{"formula": "CsFeF6", "sg": "R-3m", "xc": "mTASK", "maximum spin magnetic moment on a single atom [μB]": 2.799}
{"formula": "PuAl2", "sg": "Fd-3m, #227", "xc": "optB86b-vdW+SOC", "remark": "not the ground state", "maximum spin magnetic moment on a single atom [μB]": 4.733, "maximum absolute local orbital moment [μB]": 2.156}
{"formula": "LaFeO3", "sg": "R-3c, #167", "case": "up-up-down-down magnetic structure", "lab value": "LaFeO3 (orthorhombic perovskite, Pnma): ordered moment = 3.9 μB (for Fe)", "xc": "r2SCAN meta-GGA", "maximum spin magnetic moment on a single atom [μB]": 3.856}
{"formula": "RbFeF6", "sg": "R-3m", "case": "on the lattice of RbRuF6", "xc": "LAK", "maximum spin magnetic moment on a single atom [μB]": 2.637}
{"formula": "RbCrSe2O8", "sg": "P-3, #147", "case": "spiral order, spins rotating in 120° steps", "xc": "PBEsol+U", "maximum spin magnetic moment on a single atom [μB]": 2.439, "total energy with respect to the solution started from parallel spins [meV per Cr atom]": 0.398}
{"formula": "Ba2CoPtN", "sg": "P4/mmm", "case": "at 4 GPa", "xc": "r²SCAN+rVV10", "maximum spin magnetic moment on a single atom [μB]": 1.368}
{"formula": "SrLaVO4", "sg": "Fmm2, #42", "xc": "HSE06 hybrid DFT", "maximum spin magnetic moment on a single atom [μB]": 1.575}
{"formula": "TaNbV2O6", "sg": "R3, #146", "case": "opposite spins on successive (0001) layers", "xc": "rMS-RPBEl", "maximum spin magnetic moment on a single atom [μB]": 2.238}
{"formula": "Cs2InCrI6", "sg": "Fm-3m, #225", "xc": "r²SCAN50", "remark": "not the ground state", "maximum spin magnetic moment on a single atom [μB]": 3.412}
{"formula": "MnGe3S4", "sg": "Pmmm, #47", "xc": "MS2", "remark": "not the ground state", "maximum spin magnetic moment on a single atom [μB]": 4.386}
{"formula": "NaCrO2", "sg": "C2/m, #12", "case": "keeping the InCrO2 lattice", "xc": "r2SCAN meta-GGA", "maximum spin magnetic moment on a single atom [μB]": 2.806}
{"formula": "Ba2NiP2", "sg": "I4/mmm, #139", "xc": "HSE06 hybrid DFT", "maximum spin magnetic moment on a single atom [μB]": 1.204}
{"formula": "MnZn2WO6", "sg": "P1, #1", "case": "up-up-down magnetic order", "xc": "PBEsol+U", "maximum spin magnetic moment on a single atom [μB]": 4.047, "energy relative to the ferromagnetically initialized state [meV per Mn atom]": -8.755}
{"formula": "Sr2UCu2S5", "sg": "C2/m, #12", "case": "ε_[001] = +1%, uniaxial", "xc": "DFT (PBEsol)", "maximum spin magnetic moment on a single atom [μB]": 1.735, "energy relative to the unstrained structure [meV/atom]": 0.546, "tension-positive uniaxial stress [GPa]": 0.850}
{"formula": "MnTcF6", "sg": "Fm-3m, #225", "case": "ferromagnetic", "xc": "PBEsol+U", "maximum spin magnetic moment on a single atom [μB]": 4.224}
{"formula": "Hf2WV2Se10", "sg": "P-3m1, #164", "xc": "HISS", "maximum spin magnetic moment on a single atom [μB]": 1.927}